Sc₃InAlN₅ [I4mm], (110) face, t_film = 6.7 Å | PBE | calculated band gap 0.99 eV
Sn₂SeTe [R-3m], (11-20) face, t_film = 8.7 Å | HSE06@PBE | calculated band gap 0.90 eV
Sc₂InN₃ [Pmmm] | HSE06 | calculated band gap 1.75 eV
Zn5S3Se2 [R3m] | LDA | calculated band gap 1.32 eV
Al8P7Sb [Cm] | rSCAN | calculated band gap 1.12 eV
sinoite (disilicon dinitride oxide), (010) face, t_film = 5.5 Å | PBE0@PBE | calculated band gap 4.74 eV
Sr2TiPbO6 [P4mm] | r2SCAN | calculated band gap 2.07 eV
Mg₄I₃Br₅ [Cm] | r²SCAN+rVV10 | calculated band gap 4.35 eV
Ga₂CO [P3m1] | PBE | calculated band gap 0.00 eV
HfZrTi₂O₈ [Imm2], (100) face, t_film = 10.1 Å | SCAN | calculated band gap 2.03 eV
GeSiO₄ [P2₁/c], (001) face, t_film = 9.4 Å | HSE06@PBE | calculated band gap 4.49 eV
Bi₃SbS₃Te₃ [Cm] | HSE06@PBE | calculated band gap 0.97 eV
GaAlAs2 [P3m1], (11-20) surface, 10.0 Å film | PBE | calculated band gap 1.33 eV
alpha-titanium [P6₃/mmc], (0001) face, t_film = 15.8 Å | PBE | calculated band gap 0.00 eV; vs experiment: bulk Ti (P63/mmc): band gap 0 eV (a metal, no gap)
NaLiNb2O6 [R3] | PBE0@PBE | calculated band gap 6.69 eV
SnGe [P6₃/mmc], (10-10) face, t_film = 17.8 Å | r2SCAN | calculated band gap 0.00 eV
cubic zirconium mononitride, (001) face, t_film = 18.2 Å | PBEsol | calculated band gap 0.00 eV; vs experiment: bulk ZrN (Fm-3m): band gap 0 eV (a metal, no gap)
In₃GaSe₄ [P2₁/m], 2D sheet, thickness of 2 layers | PBEsol+D3 | calculated band gap 1.02 eV
monoclinic HfO2 [P21/c], (010) surface, 5.2 Å film | PBEsol | calculated band gap 1.92 eV; vs experiment: bulk HfO2 (monoclinic, P21/c): band gap 5.7 eV
BaSrZrTiO₆ [Pmm2] | PBEsol | calculated band gap 2.41 eV
NaCl-type sodium bromide, (110) face, t_film = 6.3 Å | HSE06 | calculated band gap 4.58 eV; vs experiment: bulk NaBr (rock-salt, Fm-3m): band gap 7.5 eV (approximate)
TiSn₃O₈ [P3m1] | HSE06 | calculated band gap 4.16 eV
Al₂PSb [P3m1], (11-20) face, t_film = 8.2 Å | PBE | calculated band gap 1.29 eV
AlIn3N2P2 [Cm] | r2SCAN | calculated band gap 0.00 eV
barium tellurite [P2₁/m] | LDA | calculated band gap 2.47 eV; vs experiment: band gap 3.7 eV (powder, diffuse reflectance)
ScGa₃O₆ [R3] | PW91 | calculated band gap 3.02 eV
titanium orthosilicate [Cmmm], (010) face, t_film = 12.7 Å | PBE | calculated band gap 1.12 eV
InAlSe₃ [R3c] | PBEsol | calculated band gap 0.21 eV
BiInSb₂Te₆ [Cm], 2D sheet, thickness of 2 layers | PBE+D3(BJ) | calculated band gap 0.32 eV
TaNbC₂ [Pmm2] | LAK | calculated band gap 0.00 eV
Bi₂SeTe₂ [R3m], 2D sheet, 1-layer | optB88-vdW | calculated band gap 1.07 eV; vs experiment: bulk Bi2SeTe2 (R-3m): band gap 0.29 eV (maximum of Bi2Te3-Bi2Se3 solid solutions, near this composition)
Rb2TeCl6 [Fm-3m] | PBE | calculated band gap 2.32 eV; vs experiment: optical gap 2.38 eV (300 K, diffuse reflectance)